First-principles data

Formula; Space group; Case; Functional; Remark; Atomic volume [Å³ per atom]; experiment
ZnSiO3; Ibam; -1.5% biaxial strain in the (001) plane; MACE-MPA-0+D3(BJ) (machine-learned potential); doubtful: it relaxed to a cell whose proportions differ from the given one's by over 8%; 12.3; unstrained ZnSiO3 (C2/c): volume = 11.05 Å³/atom (diffraction)
CsP₄F₁₃; #82; -; DFT (PBE); -; 18.9; -
HgPbO₃ (mercury lead oxide); #155; +2% equibiaxial strain in (0001); DFT (PBE); -; 15.6; -
TlSe-type InGaSe2; I4/mcm; -1.5% biaxial strain in the (100) plane; rVV10; -; 26.4; -
WN; P63/mmc; -; MACE-MPA-0 (machine-learned potential); -; 9.9; WN (P-6m2): volume = 10.23 Å³/atom (diffraction)
Sr₂HfFeO₆ (strontium hafnium iron oxide); #225; -; LAK; -; 12.4; -
Y₆TaNbO₁₄ (yttrium tantalum niobium oxide); #12; +0.75% equibiaxial strain in (010); DFT (PBE); -; 13.5; -
t-Te; -; -1.5% equibiaxial strain in (0001); PBE+D3(BJ); -; 31.2; unstrained Te (P3121): volume = 34.00 Å³/atom (diffraction)
PbAg₄Sb₂ (lead silver antimonide); #166; -; PET-MAD-S 1.6 (machine-learned potential); -; 23.1; -
HfMo2N3; P-6m2; -; DFT (PBE); -; 10.7; -
Y₂O₃ (yttrium oxide); #11; +1.5% equibiaxial strain in (010); MACE-MPA-0 (machine-learned potential); -; 14.4; unstrained Y2O3 (Ia-3): volume = 14.91 Å³/atom (diffraction)
Pb₂ZrSnO₆ (lead zirconium tin oxide); #8; +1.2% equibiaxial strain in (001); DFT (PBEsol); -; 14.3; -
Sc₂AlN₃ (scandium aluminum nitride); #71; -0.5% equibiaxial strain in (001); r2SCAN meta-GGA; -; 10.3; -
Ga₄SbP₃As₂; #8; -; DFT (PBEsol); -; 22.7; -
GaAlN₂ (gallium aluminum nitride); #123; -1.6% equibiaxial strain in (001); SCAN; -; 8.7; -
Fe₂Ge (iron germanide); #194; -; DFT (PBEsol); -; 11.6; -